Simulation summary

1. Cu₄S₃Se (P4̄m2, No. 115): HSE06 calculated electronic band gap 0.00 eV
2. HfTi2Si3 (C2/c): MS-PBEl (remark: doubtful: it includes the strain energy of another functional's geometry) heat of formation -0.71 eV per atom
3. sulfur (C2/c, No. 15), at 6 GPa: HSE06+D3 cell parameter a 12.14 Å, unit-cell parameter b 9.383 Å, unit-cell parameter c 7.437 Å, crystal density 2.641 g/cm3, mean nearest-neighbour distance 2.008 Å, minimum distance from S to its nearest neighbors 1.989 Å; vs experiment: S (rhombic α, Fddd) at ambient pressure: density = 2.07 g/cm³ (293 K)
4. Cd₂As₃I (C2/c, No. 15), -1% biaxial strain in the (010) plane: r²SCAN longest Cd bond length in the first coordination shell 3.012 Å, strain perpendicular to the (010) plane 0.892 %
5. SrLaFeSnO₆ (Pc, No. 7): MS0 (remark: not the ground state) magnetic moment per atom 0.50 μ_B/atom
6. In₂BNP₂ (Cm, No. 8): r²SCAN In-site bond distance averaged over the first neighbor shell 2.215 Å
7. Hf₂TiSiO₈ (P2/m, No. 10), at 6 GPa: HSE06 calculated min. direct gap 3.923 eV
8. C₄H₆Cl₁₀Ge₄ (P1̄, No. 2): PET-MAD-S 1.6+D3(BJ) (machine-learned potential) bulk modulus B0 9 GPa
9. Ti₂SnPtS₈ (P3m1, No. 156), -2.4% biaxial strain in the (0001) plane, other dimensions held: GW (G₀W₀@HSE06) calculated min. direct gap 1.542 eV
10. C₆H₈N₂Se₂ (P2₁/c, No. 14): rVV10 heat of formation -0.05 eV per atom
11. Pt₃Ag₅ (P4/mmm, No. 123): r²SCAN bulk modulus B0 147 GPa
12. Y3Cu2Pd2Ga4 (Cm), +3% biaxial strain in the (001) plane: SevenNet-0 (machine-learned potential) V/N 19.1 Å^3/atom
13. 1T-HfSe2 (P-3m1), -1.5% uniaxial strain along [0001]: MN12-SX calculated electronic band gap 1.33 eV; vs experiment: unstrained HfSe2 (P-3m1): band gap = 1.1 eV
14. Ru₂Ag₂Co (R3m, No. 160), spins 120° spiral: PBEsol mean nearest-neighbour distance 2.614 Å
15. Ti₆CrSb₂ (Amm2, No. 38): PBEsol+DMFT largest screened d-shell local moment in the paramagnetic phase 0.229 μB, instantaneous d-shell moment (maximum over sites) 1.976 μB, quasiparticle mass renormalization 1.245
16. CaPdGa4 (Cmcm): r²SCAN heat of formation -0.52 eV per atom